Compound  Symmetry  System  Theory  Remark  Result  lab value
InN  -  at 1.5 GPa  PBE+D3  without LO-TO splitting  highest Γ-point phonon frequency 546 cm^-1  InN (F-43m): highest zone-centre phonon 457 cm⁻¹ (film, Raman scattering)
GdS  Fm-3m  +3% biaxial strain in the (11-20) plane, other dimensions held  DFT (PBEsol)  -  net magnetization 0.00 μB per atom  -
LiAgCu  Imma  -  DFT (PBE)  -  DOS near EF (about ±0.2 eV) 0.311 states/eV per atom  -
MgZnSe2  R-3m, #166  -  DFT (PBE)  doubtful: the cell is unstable against strain in DFT  elastic constant C11 103.8 GPa; elastic constant C12 55.63 GPa; elastic constant C13 36.95 GPa; elastic constant C33 122.4 GPa; elastic constant C44 12.76 GPa  -
TiMoCN  R3m, #160  -  MACE-MPA-0 (machine-learned potential)  -  frequency of the lowest Γ-point optical mode (negative values denote imaginary frequencies) 55.40 cm^-1  -
In3GaO6  R3, #146  -  HSE06@PBE  -  calculated band gap 2.64 eV  -
Pb2BiTaO6  R-3, #148  -  PBE0@PBE  -  calculated Eg^dir 3.641 eV  -
ZrNbN2  I41/amd, #141  +1% biaxial strain in the (001) plane  DFT-LDA  -  ε⊥ (normal to the (001) plane) -0.359 %  -
CdZn3SO3  Pm, #6  +0.75% biaxial strain in the (001) plane  HSE06@PBE  -  calculated Eg^dir 1.496 eV  -
GaAl2N3  Cm, #8  -  B3LYP  -  calculated band gap 4.98 eV  GaAl2N3 (alloy, P63mc): band gap 4.87 eV (film, optical transmittance and reflectance)
InVP2Br2  P-6m2, #187  -1% uniaxial strain along [1-100]  PBE+D3(BJ)  -  average Poisson strain 0.309 %  -
ZnS  P63mc, #186  at 12 GPa, started as wurtzite  DFT (PBE)  -  average volume per atom 18.0 A^3/atom  ZnS (P63mc) at ambient pressure: volume 19.81 Å³/atom (diffraction)
TlP  Pm-3m, #221  -  DFT (PBEsol)  -  DOS near EF (about ±0.2 eV) 0.606 states/eV per atom  -
SnGe4Te5  I4/mmm, #139  at 2 GPa  DFT (PBE)  -  a-axis length 4.263 Å; c-axis lattice parameter 30.09 Å; density 6.362 g cm⁻³; average distance from each atom to its closest neighbor 2.953 Å; distance from tellurium to the closest atom in its first coordination shell 2.925 Å; largest Te–ligand distance in the first coordination shell 3.112 Å  -
Sr2OsGaO6  Fm-3m, #225  -  DFT (PBEsol)  not the ground state  ΔHf -2.10 eV/atom  -
Cu2SnSiO4  P-3m1, #164  -  DFT (PBE)  -  density 5.329 g cm⁻³; average distance from each atom to its closest neighbor 1.946 Å; a-axis length 3.189 Å; c-axis lattice parameter 11.96 Å; mean distance d_avg of the 6 nearest atoms from the Sn site 2.262 Å  -
Li4AlGa3O8  P1, #1  +2.4% biaxial strain in the (001) plane, other dimensions held  r2SCAN meta-GGA  -  strain energy Es 7.586 meV atom⁻¹; half-trace of the in-plane stress tensor (compression negative) 5.104 GPa  -
In4GaPAs4  I-4m2, #119  -  DFT (PBEsol)  -  calculated band gap 0.00 eV  -
BaFe2ZrO6  P4/mmm, #123  -  PW91  -  net magnetization 0.52 μB per atom  -
CdZnS2  Pmc21, #26  -  DFT (PBE)  -  bulk elastic modulus 61 GPa  -
In4AlN3Sb2  Cm, #8  -  DFT (PBEsol)  -  density 6.538 g cm⁻³; average distance from each atom to its closest neighbor 2.224 Å; a-axis length 23.21 Å; lattice constant b 3.277 Å; c-axis lattice parameter 5.279 Å; conventional-cell β 102.5 deg  -
Zn2SnGeO6  R3  -  HSE06@PBE  -  calculated band gap 3.25 eV  -
TiSiC2  P63mc, #186  -1.5% uniaxial strain along [1-100]  PW91  -  direction-averaged hole mass mh (harmonic mean) 0.531 m_0  -
Cd3In  Immm, #71  +0.8% uniaxial strain along [100]  PBE+D3(BJ)  -  DOS near EF (about ±0.2 eV) 0.344 states/eV per atom; mean magnitude of the group velocity on the Fermi surface 11.79 10⁵ m/s; uniaxial tensile stress (negative in compression) 0.486 GPa  -
CrFeNi4O8  C2/m  -  PBE+U  -  largest atomic spin magnetic moment 4.240 μB  -
LiBiO3  R-3c, #167  on the lattice of LiNbO3  DFT-LDA  -  calculated band gap 1.26 eV  unstrained LiBiO3 (Pccn): optical gap 1.7 eV (diffuse reflectance)
Li5HfP3  C2/c, #15  -  DFT (PBEsol)  doubtful: it includes the strain energy of another functional's geometry  ΔHf -0.78 eV/atom  -
Li2TaNbO6  Fm-3m, #225  -  DFT (PBEsol)  -  frequency of the lowest Γ-point optical mode (negative values denote imaginary frequencies) -226.2 cm^-1; average ε∞ 5.743; isotropically averaged refractive index n(λ → ∞) 2.397; signed birefringence (nε − nω) 0.000  -
PtPd  P4/mmm, #123  on the lattice of PtAu  PET-OMAD-S (machine-learned potential)  -  bulk elastic modulus 163 GPa  -
Ag2TiWS6  R3, #146  on the lattice of Ag2HfWS6  DFT (PBE)  -  average distance from each atom to its closest neighbor 2.332 Å; mean distance d_avg of the 6 nearest atoms from the Ti site 2.541 Å  -
GaSb  -  -  DFT (PBEsol)  -  bulk elastic modulus 50 GPa  bulk modulus 56 GPa (zincblende)
brunogeierite (GeFe2O4)  -  at 12 GPa  DFT (PBEsol)  -  DOS near EF (about ±0.4 eV) 0.433 states/eV per atom; spin polarisation of the electronic states near the Fermi level -98.86 %; largest atomic spin magnetic moment 3.678 μB  GeFe2O4 (Fd-3m): ordered moment 3 μB (for Fe, give or take 0.1, in a non-coplanar order with six propagation vectors, by neutron diffraction, on a single crystal)